formula	space group	system	functional	remark	result	experiment
TeO3	R-3c	-	WC	-	mean atomic volume 11.6 A^3/atom	volume 11.27 Å³/atom (diffraction)
In3GaP4	P-43m	-	LDA	-	calculated direct band gap 0.804 eV	In0.75Ga0.25P (P63mc): band gap 1.6 eV (nanostructure, 10 K, photoluminescence assigned to band-to-band emission)
orthorhombic Ge₂ZrTiO₆	Pmm2	-	GGA-PBEsol	-	calculated band gap 1.48 eV	-
trigonal ordered Mg₀.₅Hg₀.₅O	P3m1	-	r²SCAN+D4	without LO-TO splitting	ω_max(Γ) 601 cm^-1	-
hexagonal TaW₄C₅	P-6m2	-	MACE-MPA-0 (machine-learned potential)	-	compression modulus 456 GPa	-
tetragonal Ce₃ZrO₈	P4/mmm	P4/mmm starting geometry	PBE+U	-	mean atomic volume 13.0 A^3/atom	-
Bi2MnFeO6	R3	-	SevenNet-l3i5 (machine-learned potential)	without LO-TO splitting	ω_max(Γ) 479 cm^-1	-
monoclinic Tl₂Ti₇Cr₂O₁₉	C2/m	-	PBE+U	-	magnetic moment 0.19 Bohr magnetons per atom	-